| Crystal | Space group | System | Functional | Remark | Result | experiment |
|---|---|---|---|---|---|---|
| cryolite (Na₃AlF₆) | - | - | revTPSS | - | volume per atom 12 Å^3/atom | volume = 11.79 Å³/atom (295 K, diffraction) |
| Cl5 K1 Pb2 | P2₁/c, No. 14 | lattice parameters and atomic positions from r2SCAN+rVV10 | G0W0@r²SCAN, plus r²SCAN's shift by spin-orbit coupling | it relaxed far from the starting structure | computed smallest direct gap 5.07 eV | band gap = 4.79 eV (monoclinic) |
| Co3 Lu1 | R3̄m, No. 166 | - | hybrid DFT (HSE06) | - | total magnetic moment per atom 1.2 μB/atom | - |
| crednerite CuMnO₂ | - | - | HSE06+D3 | - | incompressibility 135 GPa | bulk modulus = 116 GPa (monoclinic distorted delafossite, powder, synchrotron XRD in diamond anvil cell) |
| rock-salt MgS | Fm3̄m, No. 225 | - | BEEF-vdW, with its ensemble's spread | - | ΔEf -1.5 eV atom⁻¹ | formation enthalpy = -348 kJ/mol, or -1.8 eV/atom (niningerite, 298.15 K) |
| Fe3 Si1 | Fm3̄m, No. 225 | - | DFT-PBE | - | total magnetic moment per atom 1.2 μB/atom | saturation moment per atom = 1.15 μB (D0_3, polycrystal, 300 K, MPMS magnetometry) |
| Al1 As1 | - | - | vdW-DF2 | - | elastic modulus C33 94.7 GPa; elastic modulus C44 50.3 GPa; elastic modulus C66 50.3 GPa | C44 = 57.2 GPa (zinc blende, 300 K) |
| Ce3Al | P63/mmc | - | r²SCAN+D4 | - | a-axis length 6.733 Å; c-axis length 5.304 Å | a = 7.04, c = 5.45 Å (hexagonal) |
| orthorhombic HoCoO₃ | - | structure optimized with r2SCAN+U | CAM-B3LYP | 4f levels left out | computed smallest direct gap 6.49 eV | - |
| zinc-blende CdSe | - | - | LAK | - | volume per atom 30 Å^3/atom | CdSe (P63mc): volume = 28.05 Å³/atom (diffraction) |
| demicheleite-(I) (BiSI) | - | - | vdW-DF2 | - | a-axis length 9.060 Å; unit-cell parameter b 4.350 Å; c-axis length 10.988 Å | a = 8.46, b = 4.14, c = 10.15 Å (diffraction, on the paper's own axes) |
| rock-salt CaO | Fm-3m | - | DFT-PBE | - | ΔEf -2.9 eV atom⁻¹ | formation enthalpy = -151.9 kcal/mol (rock-salt, 298 K) |
| O1 S1 Th1 | P4/nmm, No. 129 | - | hybrid DFT (HSE06) | - | ΔEf -3.2 eV atom⁻¹ | - |
| orthorhombic SrPbO3 | Pnma | - | PBE0 | - | volume per atom 15 Å^3/atom | volume = 14.54 Å³/atom (diffraction) |
| monoclinic NaSbS₂ | C2/c, No. 15 | r2SCAN-optimized structure | r²SCAN with independent particles and HSE06's gap, where absorption reaches 1 per μm | - | computed optical bandgap 1.88 eV | optical gap = 1.73 eV (at room temperature, by diffuse reflectance, on a powder) |
| Ge1 Li2 O3 | Cmc2₁, No. 36 | - | BLYP | without LO-TO splitting | maximum zone-center phonon frequency (no LO-TO splitting) 745 cm⁻¹ | - |
| parawollastonite-type CdSiO₃ | - | - | DFT-PBE | - | a-axis length 7.071 Å; unit-cell parameter b 7.359 Å; c-axis length 15.314 Å; unit cell parameter beta 95.23 ° | a = 6.946, b = 7.256, c = 15.07 Å (on the paper's own axes) |
| Eu1 Pd2 Si2 | I4/mmm, No. 139 | - | revPBE | - | spin magnetic moment of Eu 6.66 μB | - |
| Ce7 Ni3 | P6₃mc, No. 186 | - | vdW-DF3-opt2 | - | total magnetic moment per atom 0.0 μB/atom | - |
| Cs2HgSe2 | Pbam | - | optB88-vdW | - | ΔEf -0.9 eV atom⁻¹ | - |
| full-Heusler Co₂FeGe | - | - | DFT (LDA) | - | total magnetic moment per atom 1.2 μB/atom | saturation moment per atom = 1.385 μB (full-Heusler) |
| zircon-type YCrO₄ | - | - | B3LYP | - | ΔEf -2.8 eV atom⁻¹ | - |
| Cd1 I6 Tl4 | P4/mnc, No. 128 | - | vdW-DF2 | - | a-axis length 9.755 Å; c-axis length 9.968 Å | a = 9.229, c = 9.605 Å (293 K, diffraction) |
| calcite-type FeBO₃ | - | - | r²SCAN+rVV10 | - | a-axis length 4.617 Å; c-axis length 14.412 Å | a = 4.626, c = 14.496 Å (calcite structure) |